Simulation summary

ZrSnSSe3 (Cm), +0.8% biaxial strain in the (100) plane / rVV10 / density of electronic states g(E) within roughly 0.2 eV on either side of the Fermi level 0.282 states/eV per atom / strain energy per atom 0.944 meV/atom / mean in-plane stress (negative in compression) 0.716 GPa
mercury lead telluride Hg2PbTe3 (Cmc2_1, #36) / DFT (PBEsol) / V/N 37.9 Å^3/atom
intermetallic V6AlGa (P-4m2, #115), -1% biaxial strain in the (001) plane / r2SCAN meta-GGA / magnetization M 0.38 μB/atom
intermetallic TiIr4Al3 (P4/mmm, #123) / DFT (PBEsol) / V/N 13.8 Å^3/atom
intermetallic Fe3Ir2PdNi6 (Pmm2, #25), on the lattice of Fe3Co2PdNi6 / r2SCAN meta-GGA / magnetization M 1.21 μB/atom
ZrTi2PtSi4 (Pm), -0.8% biaxial strain in the (001) plane / AM05 / density of electronic states g(E) within roughly 0.2 eV on either side of the Fermi level 0.501 states/eV per atom
Zr2SnS3Se3 (R3, #146) / r2SCAN+D3(BJ) / formation energy per atom -1.26 eV per atom
Ga4Se3S (Pm, #6) / PET-OMat-S+D3(BJ) (machine-learned potential) / E − E(Cm order, 39% unlike pairs) 0.320 meV/atom
SnHg2Cu4GeSe8 (Amm2, #38), +1.5% shear strain between [010] and [100] / r2SCAN meta-GGA / strain energy per atom 0.185 meV/atom / shearing stress 0.190 GPa
BiTiSrNaO6 (F-43m, #216) / DFT (PBEsol) / calculated band gap 0.97 eV
magnesium mercury zinc telluride MgHgZn2Te4 (Fmm2, #42) / HSE06 hybrid DFT / a-axis lattice constant 8.904 angstrom / lattice parameter b 8.906 angstrom / unit-cell parameter c 12.78 angstrom / mass density 5.678 g cm⁻³ / average nearest-neighbour interatomic distance 2.710 angstrom
C7H5NO5 (P-1, #2), +0.8% biaxial strain in the (100) plane / r2SCAN+rVV10 / V/N 9.5 Å^3/atom [expt.: unstrained C7H5NO5 (P-1): volume 9.91 Å³/atom (120 K, diffraction)]
InB3PBi3 (Pmm2) / PET-OMAD-S (machine-learned potential) / min. optical phonon freq. at Γ (imag. as negative) 38.41 cm-1
yttrium bismuth sulfide YBiS (P4/nmm, #129) / PET-OMAD-S (machine-learned potential) / θ_D^el 246.2 K
Pb2SSe, 2D sheet / DFT-LDA / formation energy per atom -0.41 eV per atom
GeSSe, 2D sheet / DFT (PBEsol) (remark: doubtful) / workfunction 5.87 eV
C3H5N3O8 (Cmc2_1, #36) / r2SCAN+D4 (remark: doubtful) / hole conductivity effective mass (directional harmonic mean) 6.253 m_e
magnesium zinc aluminum selenide MgZnAl4Se8 (R3m, #160) / r2SCAN meta-GGA (remark: doubtful) / hole conductivity effective mass (directional harmonic mean) 0.777 m_e
PtTe2O6F2 (P-3, #147) / r2SCAN+rVV10 / calculated band gap 0.00 eV
gold indium antimonide Au6InSb (Pmm2, #25), -3% uniaxial strain along [100] / r2SCAN meta-GGA / a-axis lattice constant 4.806 angstrom / lattice parameter b 6.080 angstrom / unit-cell parameter c 5.172 angstrom / mass density 15.58 g cm⁻³ / average nearest-neighbour interatomic distance 2.937 angstrom / shortest center-to-vertex distance in the Sb coordination polyhedron 2.964 angstrom
intermetallic TaAgCu (P4/nmm, #129), -0.5% uniaxial strain along [100] / PET-OMat-S (machine-learned potential) / strain energy per atom 0.167 meV/atom / uniaxial stress (tension positive) -0.669 GPa
GeSi7 (Cm), -0.8% biaxial strain in the (010) plane / r2SCAN meta-GGA / a-axis lattice constant 12.71 angstrom / lattice parameter b 3.881 angstrom / unit-cell parameter c 6.637 angstrom / mass density 2.773 g cm⁻³ / average nearest-neighbour interatomic distance 2.344 angstrom / shortest center-to-vertex distance in the Ge coordination polyhedron 2.381 angstrom
Nb2ZrSiC4 (P3m1, #156) / MACE-MPA-0 (machine-learned potential) / formation energy per atom -0.02 eV per atom
inverse Heusler CoMn2Ge, +3.6% uniaxial strain along [110] / TM (remark: doubtful) / density of electronic states g(E) within roughly 0.2 eV on either side of the Fermi level 0.687 states/eV per atom / ⟨v_F⟩ 1.489 10⁵ m/s / spin polarization around the Fermi energy 99.61 % / maximum spin magnetic moment on a single atom 2.780 μB